Calculated properties

crystal & symmetry & case & theory & result & expt. \\
\hline
nickeline (NiAs) & P63/mmc & (0001) in-plane biaxial strain of -1% & r²SCAN & average DOS within approximately ±0.2 eV of the Fermi level 0.476 states/eV per atom; E_strained − E_unstrained 2.377 meV per atom; average in-plane stress (σxx + σyy)/2 (tensile > 0) -2.737 GPa & - \\
BaSi & Cmcm & - & LDA & average DOS within approximately ±0.2 eV of the Fermi level 0.357 states/eV per atom; mean magnitude of the group velocity on the Fermi surface 3.348 10⁵ m/s & - \\
Ag & - & - & LDA (VWN) & average DOS within approximately ±0.2 eV of the Fermi level 0.264 states/eV per atom; mean magnitude of the group velocity on the Fermi surface 14.19 10⁵ m/s & - \\
C15 V2Ta & Fd-3m & - & r²SCAN & average DOS within approximately ±0.2 eV of the Fermi level 1.301 states/eV per atom; G_Hill 33.63 GPa; Young's modulus E in the Hill approximation 95.71 GPa; elastic tensor component C11 266.1 GPa; elastic tensor component C12 176.5 GPa; elastic tensor component C44 27.72 GPa & shear modulus = 47.8 GPa (10 K, resonant ultrasound spectroscopy); V2Ta (alloy, Im-3m): Young's modulus = 143.8 GPa (295 K, resonant ultrasound spectroscopy) \\